{"formula": "UCo2Ge2", "sg": "I4/mmm", "case": "+1.6% biaxial strain in the (001) plane", "xc": "PBEsol", "magnetization M [μB per atom]": 0.56}
{"formula": "MnTe", "sg": "P4/nmm", "xc": "r2SCAN-L", "remark": "not the ground state", "magnetization M [μB per atom]": 1.14}
{"formula": "MnPtPdZn", "sg": "F-43m", "case": "at 4 GPa", "xc": "r2SCAN", "calculated band gap [eV]": 0.00}
{"formula": "monoclinic NaSbS2", "sg": "C2/c", "case": "started as P-1", "xc": "r2SCAN", "calculated minimum vertical band gap [eV]": 1.175, "experimental value": "NaSbS2 (alloy, Fm-3m): smallest direct gap 2.0 eV (film, optical absorption)"}
{"formula": "Sr2CaRhS6", "sg": "P21/c", "xc": "r2SCAN", "cell volume per atom [Å³/atom]": 22.6}
{"formula": "LaYO3", "sg": "R-3", "case": "R-3 order with 56% unlike pairs", "xc": "HSE06", "density [g/cc]": 5.791, "⟨dNN⟩ [Å]": 2.263, "lattice parameter a [Å]": 5.974, "c lattice constant [Å]": 30.70}
{"formula": "Mn3PtPdNi7", "sg": "Pmmm", "case": "at 1.5 GPa", "xc": "WC", "DOS within ~0.4 eV of EF [states/eV per atom]": 1.079, "spin polarization near the Fermi level [%]": 6.05, "largest local spin magnetic moment μ_spin [μ_B]": 3.241}
{"formula": "CoSb2-type IrN2", "case": "-0.75% biaxial strain in the (100) plane", "xc": "TM", "average electron effective mass [mₑ]": 1.55}
{"formula": "Bi2As2Se3Te3", "sg": "R3m", "xc": "r2SCAN+rVV10", "formation energy per atom [eV atom⁻¹]": -0.16}
{"formula": "CoIrAl2", "sg": "I4/mmm", "xc": "PBEsol", "formation energy per atom [eV atom⁻¹]": -0.78}
{"formula": "Ga3Se2S", "sg": "P3m1", "case": "-1.5% biaxial strain in the (0001) plane", "xc": "HSE06+D3", "average electron effective mass [mₑ]": 0.52}
{"formula": "Sr2Bi2O7", "sg": "C2/m", "xc": "PBEsol", "cell volume per atom [Å³/atom]": 19.4}